Formula, Space group, System, Theory, Remark, Result, experiment
Hf₃TiC₃N, Amm2, -, DFT (PBEsol), -, atomic volume 11.5 A^3/atom, -
Fe₈Co₄SnGe₃, P4̄3m, -, PBEsol+DMFT, -, largest persistent d-electron local moment in the paramagnet 2.512 μB; maximum instantaneous local moment of a d shell 2.720 μB, -
BaIrSiO₆, P312, +6.75% shear strain between [0001] and [11-20], HSE06 hybrid DFT, -, total magnetic moment per atom 0.33 μB/atom, -
Cr₅Au₃, P4/mmm, -, DFT (PBEsol), doubtful, ΔEf 0.28 eV atom⁻¹, -
Sr₄GaSi₃, Pmm2, -1% uniaxial strain along [001], r2SCAN meta-GGA, -, cell parameter a 4.152 Å; lattice parameter b 4.802 Å; lattice constant c 11.39 Å; D_calc 3.687 g/cm^3; mean NN distance 2.910 Å; minimum first-shell distance around Ga 2.550 Å, -
CaB₂O₃F₂, P31m, -, r2SCAN meta-GGA, -, elastic constant C44 27.18 GPa, -
SrMg2Hg2, I4/mmm, "+2.4% biaxial strain in the (100) plane, other dimensions held", HISS, -, calculated band gap 0.00 eV, -
UIrSn₂, Immm, -, DFT (PBEsol), -, ΔEf -0.11 eV atom⁻¹, -
Zr₂Nb₂B₃, C2/m, -, r2SCAN meta-GGA, -, average B-site bond length (6 nearest neighbors) 2.357 Å, -
Cu₂CrSiSe₄, Pmn2₁, "+3.6% biaxial strain in the (100) plane, other dimensions held", HSE06 hybrid DFT, -, maximum local spin moment 3.728 μB, -
CuRuSi₂, P4/mmm, -, DFT (PBEsol), -, ΔEf -0.21 eV atom⁻¹, -
Ru3RhCo6, P3m1, +3% uniaxial strain along [1-100], HSEsol, doubtful, total magnetic moment per atom 1.49 μB/atom, -
LaAu4Ag, F-43m, -, DFT-LDA, -, atomic volume 19.4 A^3/atom, -
TmFe₂Al₆Ge₃, P6/mmm, -, DFT (PBE), -, ΔEf -0.21 eV atom⁻¹, -
VRh3, Pm-3m, +0.8% biaxial strain in the (111) plane, PBEsol+DMFT, -, largest persistent d-electron local moment in the paramagnet 0.150 μB; maximum instantaneous local moment of a d shell 1.867 μB; quasiparticle mass enhancement 1.206, -
SrCl₂, P3̄m1, -, PET-OMAD-S+D3(BJ) (machine-learned potential), -, atomic volume 29.3 A^3/atom, SrCl2 (Fm-3m): volume 28.23 Å³/atom (diffraction)